DFT results

RbK₃V₂O₆ in P6₃/mcm, #193 / r²SCAN / net moment 0.17 μB/atom
YGa₂AlN₄ in Pm, #6 / PET-MAD-S 1.6 (machine-learned potential) / bulk modulus 166 GPa
Ge3Si3N8 in P-6, +1.6% biaxial strain in the (0001) plane / LAK / mean electron mass 0.35 m_e
Sc₄InN₅ in I4/m, #87 / GGA-PBE / volume 11.8 Å³/atom
CdZn₂Te₃ in P3m1, #156, uniaxial strain ∥ [11̄00]: -1% / PET-MAD-S 1.6 (machine-learned potential) / energy relative to the unstrained cell 0.458 meV/atom / uniaxial stress, positive in tension -0.505 GPa
matlockite-type BiOCl, uniaxial strain ∥ [001]: -1% / PBE+D3(BJ) / static permittivity 40.0
Hf2Ru3N5 in I4/mmm / DFT-LDA / net moment 0.07 μB/atom
PtPdSi₂ in Cc, #9 / r²SCAN (remark: doubtful: it includes the strain energy of another functional's geometry) / energy of formation -0.61 eV/atom
Ag₂TeO₃ in Pma2, #28 / r²SCAN (remark: doubtful: it includes the strain energy of another functional's geometry) / energy of formation -0.60 eV/atom
cubic perovskite PbMoO₃, external pressure of 2 GPa / r²SCAN / density of states within about 0.2 eV of the Fermi level 0.394 states/eV per atom
Lu2Si2O7 in C2/m, +2.4% uniaxial strain along [100], other dimensions held / PBE0@PBE / calculated band gap 7.19 eV; vs measured: unstrained Lu2Si2O7 (C2/m): optical gap 7.15 eV (10 K, exciton peak in synchrotron VUV luminescence excitation)
Rh₂Cu in I4/mcm, #140 / DFT-LDA / density of states within about 0.2 eV of the Fermi level 1.827 states/eV per atom / spin polarisation near the Fermi level 5.81 % / largest spin moment on one atom 0.584 μB
NaLaTi₂O₆ in Pmm2, #25 / GGA-PBE (remark: doubtful: it includes the strain energy of another functional's geometry) / energy of formation -3.02 eV/atom
TaB in Fm3̄m, #225 / GGA-PBE / density 13.08 g/cm³ / mean distance to the nearest neighbour 2.301 Å / lattice constant a 4.601 Å / mean distance from the B site to its 6 nearest neighbours 2.301 Å; vs measured: TaB (CrB type, Cmcm): density 14.29 g/cm³ (X-ray)
Li₂BiNbO₆ in R3, #146 / GLLB-SC / calculated band gap 3.26 eV
TiTaAlC in P3̄m1, #164, P3̄m1 ordered phase, 0% dissimilar pairs / WC / density of states within about 0.4 eV of the Fermi level 0.329 states/eV per atom